Simulation summary

With r2SCAN meta-GGA, we obtain for NpCe₃O₈ (space group R-3m, No. 166) a bulk modulus B of 197 GPa.
Calculations on MgCoO3 (space group Cmcm) with r2SCAN meta-GGA yield a bulk modulus B of 203 GPa.
Measurements on MgSe (Fm-3m) find a bulk modulus of 62.8 GPa (powder, energy-dispersive X-ray diffraction under pressure). With r2SCAN meta-GGA, we obtain for wurtzite MgSe a bulk modulus B of 49 GPa.
With r2SCAN meta-GGA, we obtain for Ta₃Sr₂NaO₉ (space group P-3m1, No. 164) a bulk modulus B of 205 GPa.
Calculations on AlDy (space group Pm-3m, No. 221) with r2SCAN meta-GGA yield a bulk modulus B of 68 GPa.
In the lab, MgSr2Si2O7 (P-421m) shows a bulk modulus of 107 GPa (high-pressure synchrotron X-ray diffraction). With r2SCAN meta-GGA, we obtain for Sr-åkermanite (MgSr₂Si₂O₇) a bulk modulus B of 95 GPa.
With DFT (PBEsol), we obtain for Sc5Ge2Te2 (space group Cmce) a bulk modulus B of 79 GPa.
Calculations on Sc4Sn3 (space group I-43d) with r2SCAN+rVV10 yield a bulk modulus B of 76 GPa.
With r2SCAN meta-GGA, we obtain for Pt₇Co₅ (space group Cm, No. 8) a bulk modulus B of 221 GPa.
Calculations on PdY (space group Cmcm, No. 63) with r2SCAN+rVV10 yield a bulk modulus B of 92 GPa.
Measurements on FeSi2 (Cmce) find a bulk modulus of 243.5 GPa. With r2SCAN meta-GGA, we obtain for FeSi2 (space group Cmce) a bulk modulus B of 197 GPa.
Calculations on Al₄ZnAs₄Se (space group R3m, No. 160) with r2SCAN+rVV10 yield a bulk modulus B of 75 GPa.
Calculations on Co₁₆GeO₄₈C₁₅ (space group R32, No. 155) with r2SCAN+U yield a bulk modulus B of 131 GPa.
Calculations on NbYSi (space group P4/nmm, No. 129) with r2SCAN+rVV10 yield a bulk modulus B of 109 GPa.
With r2SCAN meta-GGA, we obtain for Cu₂TaTi (space group P4/nmm, No. 129) a bulk modulus B of 154 GPa.
With r2SCAN+U, we obtain for La4Ti5Si4O22 (space group C2/m) a bulk modulus B of 156 GPa.
Calculations on UCo4B (space group P6/mmm) with r2SCAN meta-GGA yield a bulk modulus B of 180 GPa.
With r2SCAN meta-GGA, we obtain for Mg2Rh3Bi (space group P-3m1) a bulk modulus B of 140 GPa.
Calculations on AgCu₃ (space group P4/nmm, No. 129) with r2SCAN meta-GGA yield a bulk modulus B of 140 GPa.
Calculations on GaIr₂Ba₃ (space group P2₁/c, No. 14) with r2SCAN meta-GGA yield a bulk modulus B of 33 GPa.
With r2SCAN+rVV10, we obtain for ScYS₂ (space group R-3m, No. 166) a bulk modulus B of 105 GPa.
With r2SCAN meta-GGA, we obtain for Lu2HgO4 (space group C2/m) a bulk modulus B of 132 GPa.
With r2SCAN meta-GGA, we obtain for Y5Sn4 (space group Cmce) a bulk modulus B of 64 GPa.
With r2SCAN+rVV10, we obtain for CuCa₂O₂Br₂ (space group I4/mmm, No. 139) a bulk modulus B of 45 GPa.